{"formula": "aqueous Si(OH)₃-CH₂SiH₃ + H₃O⁺ acid hydrolysis reaction (Si–C cleavage, cluster model of SiC or SiCO)", "case": "reactants plus 3 explicit H2O, etchant conc. 1 M, dissociative mechanism", "xc": "ωB97M-V/SMD//B3LYP-D4", "remark": "this method missed its lab check; the change with temperature is unreliable; probably too high, as the hydronium must stay beside the bond", "overall free-energy barrier ΔG‡ (80 °C, largest climb from the reactants or any earlier minimum) [kJ/mol]": 175.8, "per-bond log10 TST rate (rate in s⁻¹) for 1 M etchant at T = 80 °C": -13.1, "overall free-energy barrier ΔG‡ (160 °C, largest climb from the reactants or any earlier minimum) [kJ/mol]": 192.2, "per-bond log10 TST rate (rate in s⁻¹) for 1 M etchant at T = 160 °C": -10.2}
{"formula": "antipolar orthorhombic (Pbca) ZrO2 with Al on 3.12% of the cation sites, Gd on 3.12% of the cation sites and compensating vacancies on 1.56% of the O sites", "case": "stress-free, one quasi-random Zr30AlGdO63 cell", "xc": "HSE06 on r2SCAN+rVV10 geometries", "remark": "not checked against measurements", "energy relative to the polar orthorhombic Pca2_1 phase [meV per formula unit]": -3.3}
{"formula": "gas-phase dissociative ionization e⁻ + Mo(tBu)Cl5 → MoCl5⁺ + tBu + 2 e⁻", "xc": "r2SCAN-D4//ωB97X-D3(BJ)", "remark": "not checked against measurements; the neutral has a lower form", "0 K thermochemical threshold energy [eV]": 9.02}
{"formula": "Ru", "sg": "P63/mmc", "case": "Cu on Ru's site at the basal ⟨a⟩ edge dislocation, Burgers vector 1/3⟨11-20⟩, line along ⟨1-100⟩, glide plane (0001), one defect per 9.3 Å of line", "xc": "DFT-PBEsol", "remark": "the same calculation in r2SCAN missed its lab check in other metals", "binding energy to the dislocation (positive = attractive) [eV]": 0.91}
{"formula": "Si–O bond cleavage in Si(OH)₃-OSiF₃ (a cluster model of SiO₂) by HF₂⁻ in aqueous solution", "case": "associative attack at 1 molar etchant, with 3 more water molecules included explicitly", "xc": "ωB97M-V/C-PCM//B3LYP-D4", "remark": "this method missed its lab check", "overall free-energy barrier ΔG‡ (25 °C, largest climb from the reactants or any earlier minimum) [kJ/mol]": 30.5, "per-bond log10 TST rate (rate in s⁻¹) for 1 M etchant at T = 25 °C": 7.5}
{"formula": "rock salt zirconium carbide", "case": "at the r2SCAN equilibrium geometry", "xc": "r2SCAN+SOC + Boltzmann transport with a constant mean free path", "remark": "not checked against measurements", "orbital MR (B ⊥ I, Bλ = 100 T nm, three-axis average) [%]": 1.6, "orbital MR (B ⊥ I, Bλ = 1000 T nm, three-axis average) [%]": 73, "three-axis-averaged longitudinal orbital magnetoresistance at Bλ = 100 T·nm [%]": 0.15, "three-axis-averaged longitudinal orbital magnetoresistance at Bλ = 1000 T·nm [%]": 2.8}
{"formula": "initially clean m-HfO₂(001) with 5.7 HBr/nm² adsorbed (rearranged structure)", "case": "removal of one surface atom as H2O(g), 1.05 nm² supercell", "xc": "HSE06//r2SCAN+rVV10", "remark": "not checked against measurements; a rebuilt layer, which a real surface needn't reach; an upper bound", "removal energy at the easiest site found, with any ligands taken from the surface [eV]": 0.84}
{"formula": "bare TiN(100)", "case": "reaction [CH3S]* + MoCl5 → Cl* + [CH3S]MoCl4* at a full inhibitor layer of methanethiol (bound by MeSH → CH3S* + ½ H2; 6.2 per nm²), less one molecule per cell,, 1.78 nm² cell, gas at 10 Pa", "xc": "transition-state theory on r2SCAN+rVV10", "remark": "not checked against measurements; from a constrained structure, not a true saddle; its electronic state is in doubt; the adsorbed precursor is ionized, so this holds only at about one per cell; the top may be a constrained point on the way into the layer; with estimated vibrations", "log10 of the prefactor of the reaction from the adsorbed state in s⁻¹ at 400 °C": 12.2, "log10(k/s⁻¹) from the adsorbed state at 400 °C": 10.7}
{"formula": "atomic C adsorbed on Ru/Si-terminated CsCl-type RuSi(110)", "xc": "rev-vdW-DF2", "shortest C-Si distance (adsorbate C, surface Si) [Å]": 1.82, "shortest C-Ru distance (adsorbate C, surface Ru) [Å]": 2.17}
{"formula": "Pb₃Y", "sg": "Pm3̄m", "xc": "DFT-PBEsol", "lattice parameter a [Å]": 4.808, "experiment": "a = 4.814 Å (diffraction)"}
{"formula": "gas-phase dissociation Hacac⁻ → CH3CCHC(O)CH3 + OH⁻", "case": "parent molecule: acetylacetone (enol)", "xc": "ωB97M-V//ωB97X-D3(BJ)", "remark": "not checked against measurements; more diffuse functions might bind the anion more; the ion is at best metastable; a dipole-bound anion wouldn't show in this basis", "0 K dissociation energy [eV]": 3.28}
{"formula": "silicon", "case": "O-Se pair (Oᵢ–Se_Si), Cs-symmetric defect, net charge 0", "xc": "RPBE at r2SCAN's lattice", "average O–Si bond length (2 bonds of the defect O, 64-site supercell, single k-point) [Å]": 1.637}